DFT results

crystal  symmetry  system  lab value  method  remark  result
monoclinic As₄F₂Hf₂O₁₃  C2  -  -  an optimally tuned hybrid with spin-orbit coupling  -  calculated band gap 8.00 eV
trigonal Cl₆LiMnRu  P312  -  -  r2SCANh  -  band gap by r2SCANh 1.46 eV; excess of the least direct gap over the band gap by r2SCANh 0.11 eV
rhombohedral Mg₂N₂Zn  R3̄m  -  -  HSE06 hybrid DFT  -  calculated least direct gap 2.87 eV; density 3.42 g/cm³
BaCuSi2O6  I4/mmm  -  -  r2SCAN meta-GGA  -  density 4.22 g/cm³; energy above competing phases 7 meV/atom; cohesive energy 5.92 eV/atom
orthorhombic BiIrSe  Pmn2₁  -  -  r2SCAN+rVV10  -  calculated band gap 0.00 eV
tetragonal MnOPY  P4/nmm  -  -  r2SCAN+rVV10  -  largest atomic moment 3.54 μB; magnetisation 0.00 T; lead of parallel spins over the best other order -459 meV per magnetic atom
LaAuSi  P63/mmc  -  -  r2SCAN meta-GGA  -  density 8.60 g/cm³; cohesive energy 4.94 eV/atom; states at Fermi level 0.505 per eV per atom
cubic F₃V  Im3̄  -  -  r2SCAN meta-GGA  -  net magnetic moment 0.50 μB per atom
cubic AlO₆Sr₂U  Fm3̄m  -  -  r2SCAN+U  the magnetic order is undecided  largest atomic moment 0.86 μB; magnetisation 0.00 T; lead of parallel spins over the best other order 0.0 meV per magnetic atom
Zn2Si2As3P  C2  -  -  DD-RSH-CAM with spin-orbit coupling  -  calculated excess of the least direct gap over the band gap by DD-RSH-CAM 0.00 eV
Rh3Sn  I4/mmm  -  -  GGA-PBE  -  net magnetic moment 0.00 μB per atom
Fr3NiCl5  C2/m  -  -  r2SCAN+U  -  calculated band gap 3.08 eV
orthorhombic BrCr₂IS₂  Pmm2  -  -  r2SCAN+rVV10  -  density 4.34 g/cm³; energy above competing phases 9 meV/atom; cohesive energy 3.73 eV/atom
YFe2Co3  P6/mmm  double counting: fixed, kelvin: 1200  -  PBEsol+DMFT at 1200 K with a fixed double counting, paramagnetic  -  paramagnet's gap by DMFT 0.0 eV; mass enhancement by DMFT 2.6; electronic heat capacity coefficient γ by DMFT, per formula unit 123.6 mJ/(mol K²); paramagnet's largest lasting local moment along one axis by DMFT 2.0 μB; largest instantaneous local moment along one axis by DMFT 2.40 μB
ZnBeSe2  I-42d  -  -  an optimally tuned hybrid (PBE-based, with a spin-orbit correction)  -  calculated excess of the least direct gap over the band gap, by the optimally tuned hybrid 0.00 eV
trigonal As₄Be₄CdMg  P3̄m1  -  -  HSE06 hybrid DFT  -  calculated least direct gap 2.18 eV; density 4.81 g/cm³
rhombohedral F₆NiRe  R3̄  -  -  r2SCAN+U  -  density 5.95 g/cm³; energy above competing phases -31 meV/atom
Ba2LuBiO6  R-3  -  -  r2SCAN meta-GGA  -  formation energy -2.68 eV per atom
hexagonal LiNa₂Pd₃  P6₃/mmc  -  -  r2SCAN meta-GGA  -  bulk modulus 62 GPa
scheelite-type BaWO4  I41/a  -  formation enthalpy -407 kcal/mol (298 K)  r2SCAN meta-GGA  -  formation energy -2.88 eV per atom
monoclinic O₇Si₂V₂  C2/m  -  -  GGA-PBE  -  largest atomic moment 1.58 μB; magnetisation 0.39 T; size of the spin polarisation at Fermi level 100 %; lead of parallel spins over the best other order 7 meV per magnetic atom
tetragonal Be₂Ge₂Th  P4/nmm  -  -  r2SCAN meta-GGA  -  net magnetic moment 0.00 μB per atom
LiCr2O4  P21/c  -  -  r2SCAN meta-GGA  -  net magnetic moment 0.00 μB per atom
rhombohedral Ho₂O₃  R3̄c  -  -  optB86b-vdW  4f moments left out  net magnetic moment 0.00 μB per atom
hexagonal CrN₂V  P6₃/mmc  -  -  r2SCAN meta-GGA  -  density 6.27 g/cm³; cohesive energy 5.48 eV/atom; states at Fermi level 0.094 per eV per atom
tetragonal AlInK₂Te₄  I4̄  -  -  r2SCAN meta-GGA  -  net magnetic moment 0.00 μB per atom
triclinic Co₂F₁₂K₅  P1̄  -  -  r2SCAN+U  -  density 3.07 g/cm³; energy above competing phases 8 meV/atom
K3Er2Sb3  Cmcm  -  -  r2SCAN meta-GGA  -  density 4.35 g/cm³; energy above competing phases 110 meV/atom
monoclinic CoLu₂MoO₆  P2₁/m  -  -  r2SCAN+U  -  calculated band gap 1.52 eV
monoclinic BrIPt  P2₁/c  -  -  HSE06 hybrid DFT  -  calculated least direct gap 2.32 eV; calculated band gap with spin-orbit coupling 2.19 eV
cubic Mn₂P  F4̄3m  -  Mn2P (P-62m): density 6.333 g/cm³ (X-ray)  r2SCAN meta-GGA  -  density 5.48 g/cm³; energy above competing phases 205 meV/atom; cohesive energy 3.63 eV/atom; states at Fermi level 0.36 per eV per atom
CrB-type BTa  -  -  volume 11.21 Å³/atom (diffraction)  r2SCAN meta-GGA  -  volume 11.2 Å³ per atom